C10H6Cl2N2O2 (P21/c): theory against experiment

Volume
- experiment: 11.74 Å³/atom (173 K, diffraction)
- calculated, r2SCAN+rVV10: 11.25 Å³/atom